{"compound": "Ga4AsN3", "space_group": "P-43m", "method": "PET-OMAD-S (machine-learned potential)", "volume per atom [A^3/atom]": 14}
{"compound": "MgCd2Se3", "space_group": "P3m1", "method": "DFT-LDA", "volume per atom [A^3/atom]": 26}
{"compound": "ZnTe", "space_group": "F-43m", "method": "PBE+D3(BJ)", "volume per atom [A^3/atom]": 29, "experiment": "volume 28.08 Å³/atom (diffraction)"}
{"compound": "Mo2CGe", "space_group": "P-6m2", "method": "DFT (PBEsol)", "volume per atom [A^3/atom]": 13}
{"compound": "fluorite-type AuGa2", "system": "(001) in-plane biaxial strain of +1.5%", "method": "PET-OMat-S (machine-learned potential)", "volume per atom [A^3/atom]": 20, "experiment": "unstrained AuGa2 (Fm-3m): volume 18.57 Å³/atom (diffraction)"}
{"compound": "A15 Mo3Al", "method": "AM05", "volume per atom [A^3/atom]": 15}
{"compound": "bct indium", "system": "(110) in-plane biaxial strain of +1.5%", "method": "r2SCAN meta-GGA", "volume per atom [A^3/atom]": 26, "experiment": "unstrained In (I4/mmm): volume 26.14 Å³/atom (diffraction)"}
{"compound": "CsAu3Se2", "space_group": "P-3m1", "method": "PET-OMAD-S (machine-learned potential)", "remark": "doubtful: it relaxed to a cell whose proportions differ from the given one's by over 8%", "volume per atom [A^3/atom]": 30, "experiment": "volume 29.64 Å³/atom (diffraction)"}
{"compound": "AlB2-type magnesium diboride", "system": "uniaxially strained by +1.6% along [0001]", "method": "vdW-DF-cx", "volume per atom [A^3/atom]": 10, "experiment": "unstrained MgB2 (P6/mmm): volume 9.68 Å³/atom (diffraction)"}
{"compound": "BP", "space_group": "P63/mmc", "method": "r2SCAN meta-GGA", "volume per atom [A^3/atom]": 10, "experiment": "BP (F-43m): volume 11.77 Å³/atom (diffraction)"}
{"compound": "Ag4Br3Cl", "space_group": "Pm-3m", "method": "GFN1-xTB (tight binding)", "volume per atom [A^3/atom]": 24}
{"compound": "B2 nickel monoaluminide", "space_group": "Pm-3m", "system": "P = 5 GPa", "method": "DFT (PBE)", "volume per atom [A^3/atom]": 12, "experiment": "NiAl (Pm-3m) at ambient pressure: volume 11.96 Å³/atom (diffraction)"}
{"compound": "zinc-blende GaSb", "space_group": "F-43m", "system": "at 4 GPa", "method": "DFT (PBEsol)", "volume per atom [A^3/atom]": 27}
{"compound": "L12 InPt3", "method": "r2SCAN meta-GGA", "volume per atom [A^3/atom]": 16, "experiment": "volume 15.86 Å³/atom (diffraction)"}
{"compound": "NiAs-type palladium monotelluride", "method": "PET-OMAD-S (machine-learned potential)", "volume per atom [A^3/atom]": 21, "experiment": "volume 21.17 Å³/atom (diffraction)"}
{"compound": "SrAg3", "space_group": "Pm-3m", "method": "DFT (PBEsol)", "volume per atom [A^3/atom]": 22}
{"compound": "alpha-titanium", "system": "(0001) in-plane biaxial strain of +3%", "method": "PW91", "volume per atom [A^3/atom]": 18, "experiment": "unstrained Ti (P63/mmc): volume 17.66 Å³/atom (diffraction)"}
{"compound": "PtHg2", "space_group": "P4/mmm", "method": "r2SCAN meta-GGA", "volume per atom [A^3/atom]": 23, "experiment": "volume 21.33 Å³/atom (diffraction)"}
{"compound": "LaIrSi3", "space_group": "I4mm", "system": "(001) in-plane biaxial strain of +2%", "method": "PET-OMat-S (machine-learned potential)", "volume per atom [A^3/atom]": 19, "experiment": "unstrained LaIrSi3 (I4mm): volume 18.04 Å³/atom (diffraction)"}
{"compound": "tetragonal lead titanate", "method": "DFT (PBEsol)", "volume per atom [A^3/atom]": 13, "experiment": "volume 12.68 Å³/atom (298 K, diffraction)"}
{"compound": "GaAs (gallium arsenide)", "system": "(001) in-plane biaxial strain of -4.5%", "method": "PET-OMAD-S+D3(BJ) (machine-learned potential)", "volume per atom [A^3/atom]": 21, "experiment": "unstrained GaAs (F-43m): volume 22.59 Å³/atom (diffraction)"}
{"compound": "AlCu3", "space_group": "Pmmm", "method": "r2SCAN meta-GGA", "volume per atom [A^3/atom]": 12}
{"compound": "rutile MgF2", "space_group": "P42/mnm", "method": "optB88-vdW", "volume per atom [A^3/atom]": 11, "experiment": "volume 10.88 Å³/atom (diffraction)"}
{"compound": "Zr2CN", "space_group": "R3m", "method": "BLYP", "volume per atom [A^3/atom]": 16}
{"compound": "TiW2CN2", "space_group": "P-6m2", "method": "DFT (PBEsol)", "volume per atom [A^3/atom]": 10}
{"compound": "RbN3 (rubidium azide)", "space_group": "P4/mmm", "system": "P = 8 GPa", "method": "PET-MAD-S 1.6+D3(BJ) (machine-learned potential)", "volume per atom [A^3/atom]": 15}
{"compound": "Ti2TaRu3", "space_group": "P4/mmm", "method": "r2SCAN meta-GGA", "volume per atom [A^3/atom]": 15}
{"compound": "rock-salt calcium sulfide", "method": "DFT (PBEsol)", "volume per atom [A^3/atom]": 22, "experiment": "volume 23.03 Å³/atom (diffraction)"}
{"compound": "TiVGe2", "space_group": "P4/mmm", "method": "DFT-LDA", "volume per atom [A^3/atom]": 15}
{"compound": "Ag (silver)", "method": "DFT (PBE)", "volume per atom [A^3/atom]": 18, "experiment": "volume 17.06 Å³/atom (diffraction)"}
{"compound": "B3P2Sb", "space_group": "Imm2", "method": "DFT (PBEsol)", "volume per atom [A^3/atom]": 13}
{"compound": "breithauptite (NiSb)", "space_group": "P63/mmc", "method": "DFT (PBEsol)", "volume per atom [A^3/atom]": 17, "experiment": "volume 17.22 Å³/atom (diffraction)"}